First-principles data

Measurements on MgO (rock-salt, Fm-3m) find a band gap of 7.8 eV (approximate).
Task: estimate the GW (G₀W₀@PBE) result for wurtzite magnesium oxide.
Answer: calculated band gap E_g 5.56 eV

Q: What does SCAN give for AlMg (P-6m2)?
A: The average volume per atom is 19.2 Å3/atom.

Q: What does PBE give for Ir₃TiO₈ (Cmmm)?
A: The average volume per atom is 10.8 Å3/atom.

Task: estimate the LDA result for Ti₃WO₈ (C2/m) (+2.25% biaxial (010) strain at constant perpendicular cell length).
Answer: net magnetization 0.00 μ_B/atom

In the lab, ZnSiN2 (Pna21) shows a = 5.246, b = 6.28, c = 5.022 Å (powder XRD, on the paper's own axes).
Task: estimate the PBE result for orthorhombic zinc silicon nitride (Pna2₁).
Answer: mass density 4.772 g/cm^3, mean nearest-neighbour distance 1.828 Å, cell parameter a 5.283 Å, b 6.310 Å, unit-cell parameter c 5.072 Å and avg. NN distance at the Si site (4 neighbors) 1.759 Å

Q: What does PBE give for a freestanding sheet of gallium(II) sulfide (uniaxially strained in-plane by +0.8%, normal to a shortest lattice vector)?
A: The ionization potential is 6.20 eV.

Task: estimate the rev-vdW-DF2 result for CoRh (P-6m2) ((0001) in-plane biaxial strain of +2%).
Answer: net magnetization 1.22 μ_B/atom

Task: estimate the SevenNet-0+D3(BJ) (machine-learned potential) result for ScGaAlInO6 (R3).
Answer: min. optical phonon freq. at Γ (imag. as negative) 146.9 cm-1